Simulation summary

* K2Hg2BiSb (P-6m2), at 3 GPa: DFT-PBEsol volume 30 Å^3/atom
* ZrTi6N7 (R-3m), at 20 GPa: PET-OMAD-S (machine-learned potential) volume 9 Å^3/atom
* Fe9PtPdNi (Amm2), -3% biaxial strain in the (100) plane: DFT-PBEsol volume 12 Å^3/atom
* MnFe2Ni9 (Cmmm): DFT-PBEsol a 4.944 Å, b-axis lattice constant 14.84 Å, c lattice constant 3.497 Å, density 8.997 g/cm³, avg. NN distance rNN 2.456 Å, shortest bond length from Ni to its first coordination sphere 2.449 Å
* MgCd5Te6 (P3m1): PET-OMAD-S+D3(BJ) (machine-learned potential) lowest zone-center optical phonon frequency (negative if imaginary) 16.38 1/cm
* NbS2, two-dimensional structure: DFT-PBEsol density of states within about 0.2 eV of the Fermi energy 0.839 states/eV per atom, average two-dimensional elastic modulus E2D 93.53 N/m
* fluorite-type PtSn2 (Fm-3m): DFT-PBE volume 23 Å^3/atom [lab value: volume = 22.25 Å³/atom (diffraction)]
* TiMo3S8 (P-6m2), -3% biaxial strain in the (0001) plane: r2SCAN+D3(BJ) volume 17 Å^3/atom
* ZnB2CSi (Pmn21), at 3 GPa: DFT (LDA) computed band-gap energy 0.0 eV
* CdCu2O3 (I-4m2): LAK largest atomic spin magnetic moment 0.667 μB
* ZnCr2O2Se2 (Cm), spins ferromagnetic: DFT-PBE largest atomic spin magnetic moment 3.287 μB
* BiTiO3 (R3m): DFT (LDA) density of states within about 0.2 eV of the Fermi energy 0.636 states/eV per atom
* Al2PAs (P3m1), +3.6% shear strain between [0001] and [1-100]: DFT-PBEsol orientationally averaged effective hole mass (harmonic average) 0.345 m₀, E(ε) − E(0) 2.911 meV/atom, shear stress 1.196 GPa
* AlB2Sb3 (Cmcm): rev-vdW-DF2 volume 25 Å^3/atom
* HfZrGe2O8 (C222): SevenNet-0+D3(BJ) (machine-learned potential) bulk modulus K 172 GPa
* Ba2TaSnO6 (P4/mmm), +3.6% biaxial strain in the (001) plane: DFT-PBEsol density of states within about 0.2 eV of the Fermi energy 0.102 states/eV per atom, average in-plane normal stress (+ tensile, − compressive) 10.12 GPa